DFT results

* CaFe4Sb12 (Im-3): RPBE lattice constant a 9.276 Å [observed: a = 9.162 Å (filled skutterudite)]
* Heusler AlTiCo2 (Fm-3m, #225): GGA-PBEsol lattice constant a 5.763 Å [observed: a = 5.846 Å (L21 Heusler, polycrystal, X-ray Debye-Scherrer)]
* gadolinium aluminate perovskite (Pnma, #62): r2SCAN+D3 lattice constant a 5.283 Å, lattice constant b 7.419 Å, lattice constant c 5.233 Å [observed: a = 5.305, b = 7.449, c = 5.254 Å (295 K, diffraction, on the paper's own axes)]
* tetragonal NiMn (P4/mmm, #123): AM05 lattice constant a 2.491 Å, lattice constant c 3.549 Å [observed: a = 2.61, c = 3.49 Å (diffraction)]
* Ir3Ge7-type molybdenum antimonide: PBE0 lattice constant a 9.541 Å [observed: a = 9.559 Å (cubic Ir3Ge7-type, single crystal, X-ray diffraction)]
* monoclinic Na2Ti3O7 (sodium trititanate) (P2_1/m, #11): AM05 lattice constant a 8.590 Å, lattice constant b 3.788 Å, lattice constant c 9.131 Å, cell angle β 101.69 degrees
* NaCl-type sodium hydride: HSEsol lattice constant a 4.778 Å [observed: a = 4.88 Å (rock salt, X-ray diffraction)]
* A15 niobium-germanium: DFT-LDA lattice constant a 5.069 Å [observed: a = 5.142 Å (A15, CVD, unirradiated, order parameter 0.86)]
* defect chalcopyrite zinc thiogallate (I-4, #82): GGA-PBE lattice constant a 5.371 Å, lattice constant c 10.505 Å [observed: a = 5.274, c = 10.44 Å (thiogallate)]
* monoclinic Ba(IO3)2·H2O (C2/c, #15): revPBE+D3 lattice constant a 13.371 Å, lattice constant b 8.021 Å, lattice constant c 9.062 Å, cell angle β 131.25 degrees [observed: b = 7.981 Å (single crystal, 295 K, single-crystal X-ray diffraction, on the paper's own axes)]
* tetragonal TiAg2Cs2S4 (P4_2/mcm, #132): B3LYP lattice constant a 6.249 Å, lattice constant c 14.185 Å [observed: a = 6.024, c = 13.566 Å (153 K, X-ray diffraction)]
* witherite (barium carbonate): optB86b-vdW lattice constant a 6.318 Å, lattice constant b 5.337 Å, lattice constant c 8.912 Å [observed: a = 6.428, b = 5.316, c = 8.892 Å (diffraction, on the paper's own axes)]